Calculations on rhombohedral Li4Zn3 (R-3m, rhombohedral) (R-3m symmetry prior to optimization) with DFT (r2SCAN) yield a formation energy per atom of -0.15 eV atom⁻¹. Calculations on Fe2AlB2 MAB phase (uniaxially strained by +2.4% along [100]) with DFT-PBEsol yield a total magnetic moment per atom of 0.47 μB/atom. As measured, unstrained Fe2AlB2 (Cmmm) has a saturation moment per atom of 0.48 μB (2 K, saturation magnetisation). With SevenNet-0 (machine-learned potential), we obtain for tetragonal TmMn2Ge2 (I4/mmm, tetragonal) ((110) plane strained biaxially by -1.5%) a volume of 16.3 Å³ per atom. With QSGW, we obtain for monoclinic CdHfSi2O7 (C2, monoclinic) a calculated minimum direct band gap of 7.389 eV and a median of the energy distribution of optical transitions of 14.71 eV. Calculations on monoclinic La2SiO5 (C2/c, monoclinic) with DFT (r2SCAN) yield a static dielectric constant ε0 of 13.2. Calculations on tetragonal Ta8Si (I4/mmm, tetragonal) with DFT-PBEsol yield a calculated E_gap of 0.00 eV. With MACE-MPA-0 (machine-learned potential), we obtain for Ta5VAu2 (P-4m2) a volume of 16.9 Å³ per atom. With hybrid DFT (HSE06), we obtain for tetragonal Ba3EuTi4O10 (I4/mmm, tetragonal) a formation energy per atom of -2.95 eV atom⁻¹. With MACE-MPA-0 (machine-learned potential), we obtain for AuCuAs2O2Se2 (P-4m2) a lowest q = 0 optical phonon frequency ν_opt (minus sign if imaginary) of -233.9 cm-1. With DFT (r2SCAN), we obtain for tetragonal CoRu2Cu (P4/mmm, tetragonal) a longitudinal wave speed cL in a polycrystal of 5.442 km/s, a vt (polycrystal) of 2.848 km/s and an elastic-constant Debye temperature TD of 408.4 K. With DFT (r2SCAN), we obtain for Hf4Pd3Au (Pm) a volume of 18.8 Å³ per atom. With DFT (r2SCAN), we obtain for orthorhombic Zn3SSeTe (Imm2, orthorhombic) a cell parameter a of 4.061 Å, a lattice parameter b of 4.062 Å, a c of 17.05 Å, a volumetric mass density of 5.134 g/cc, a mean distance to the closest neighbouring atom of 2.445 Å and a shortest bond length from Se to its first coordination sphere of 2.461 Å. Calculations on tetragonal LaMnTiSi2 (I-4m2, tetragonal) (keeping the LaMnTiGe2 lattice) with DFT (r2SCAN) (remark: doubtful) yield a total magnetic moment per atom of 0.46 μB/atom. Calculations on monoclinic MgCd2Te3 (Cc, monoclinic) (uniaxially strained by -0.5% along [010]) with EV93 yield a harmonic mean of the directional hole effective masses of 0.332 m₀. Calculations on tetragonal SO2 (P42/mnm, tetragonal) with TASK yield a calculated E_gap of 0.00 eV. Calculations on tetragonal Al2GaP2As (I4mm, tetragonal) (+1.5% biaxial strain in (110), no Poisson relaxation) with GFN1-xTB (tight binding) yield an E(ε) − E(0) of 5.049 meV/atom and an average in-plane stress (tensile positive) of 2.860 GPa. With DFT (r2SCAN), we obtain for MoWIr6Ge8 (R3) (at 4 GPa) a ΔV/V of -2.750 %. With rVV10, we obtain for triclinic C9H7N3OTe (P-1, triclinic) a formation energy per atom of -0.11 eV atom⁻¹. Calculations on tetragonal CuCd2Sn3O6 (P4mm, tetragonal) with rev-vdW-DF2 yield a volume of 16.6 Å³ per atom. Calculations on Br (Cmce) (at 4 GPa) with HSE06+D3 yield a longest Br bond length in the first coordination shell of 2.309 Å and a ΔV/V of -24.53 %. With r²SCAN+D3(BJ), we obtain for Ti4S5Te3 (P3m1) (on the lattice of Sn4S5Te3) a mean distance to the closest neighbouring atom of 2.603 Å and a mean Ti-site bond distance (CN = 6) of 2.621 Å. With hybrid DFT (HSE06), we obtain for tetragonal NbMo2CrN2 (P4mm, tetragonal) (remark: doubtful) a maximum local spin moment of 2.609 μ_B. With AM05, we obtain for orthorhombic WMoIr2Co4 (Amm2, orthorhombic) a density of states within about 0.2 eV of the Fermi energy of 0.811 states/eV per atom, a spin polarisation of the electronic states near the Fermi level of 6.95 % and a maximum local spin moment of 0.600 μ_B. With MACE-MPA-0 (machine-learned potential), we obtain for orthorhombic Sr4Sn3Si (Pmm2, orthorhombic) (uniaxially strained by -3% along [001]) a volume of 32.5 Å³ per atom. With rSCAN, we obtain for cubic SnS2 (Fd-3m, cubic) a volume of 23.6 Å³ per atom. With r²SCAN+rVV10, we obtain for TaNbVWTe8 (Cm) (+3% biaxial strain in the (100) plane) a cell parameter a of 27.66 Å, a lattice parameter b of 3.760 Å, a c of 6.493 Å, a volumetric mass density of 7.739 g/cc, a mean distance to the closest neighbouring atom of 2.764 Å and a shortest bond length from V to its first coordination sphere of 2.759 Å. With BLYP, we obtain for rhombohedral ZnSnBr6 (R-3, rhombohedral) a volume of 32.0 Å³ per atom. Calculations on Ti2NiF9 (P-3m1) with WC yield a total magnetic moment per atom of 0.19 μB/atom. With DFT (r2SCAN), we obtain for orthorhombic CsLuCdSe3 (Cmcm, orthorhombic) a volume of 31.4 Å³ per atom. Calculations on 1T-PtS2 (P-3m1, trigonal) ((10-10) plane strained biaxially by +3%) with GFN1-xTB (tight binding) yield an E(ε) − E(0) of -179.7 meV/atom and an average in-plane stress (tensile positive) of 5.423 GPa. Calculations on trigonal Zn2Hg4SSe5 (P3m1, trigonal) with hybrid DFT (HSE06) yield a calculated minimum direct band gap of 0.282 eV. With DFT (r2SCAN), we obtain for orthorhombic PbGaBO4 (Pnma, orthorhombic) a harmonic mean of the directional hole effective masses of 2.941 m₀.